Task: estimate the SevenNet-0 (machine-learned potential) result for NbCoCu4 [F-43m, cubic].
Answer: atomic volume 12.6 A^3/atom

Q: What does DFT-PBEsol give for CsCl-type TiCo (+3% biaxial strain in the (110) plane)?
A: The atomic volume is 13.1 A^3/atom.

Task: estimate the DFT-r2SCAN result for ordered Cd0.8Mg0.2Te [I-4m2, tetragonal].
Answer: atomic volume 35.0 A^3/atom

Task: estimate the r2SCAN+D3(BJ) result for β-gallium(II) sulfide [P63/mmc, hexagonal] (+1% uniaxial strain along [11-20]).
Answer: atomic volume 21.6 A^3/atom
Measurements on unstrained GaS (P63/mmc) find a volume of 21.57 Å³/atom (diffraction).

Task: estimate the TM result for moganite (silicon dioxide) (-1.5% biaxial strain in the (100) plane).
Answer: atomic volume 11.7 A^3/atom
In experiments on unstrained SiO2 (C2/c), the volume is 12.67 Å³/atom (298 K, diffraction).

Q: What does DFT-r2SCAN give for C3Si7 [I-4m2, tetragonal]?
A: The atomic volume is 14.7 A^3/atom.

Q: What does PET-MAD-S 1.6 (machine-learned potential) give for SrMgGa4 [P6/mmm, hexagonal]?
A: The atomic volume is 21.5 A^3/atom.

Q: What does mBEEF give for NaBeP [P4/nmm, tetragonal]?
A: The atomic volume is 15.3 A^3/atom.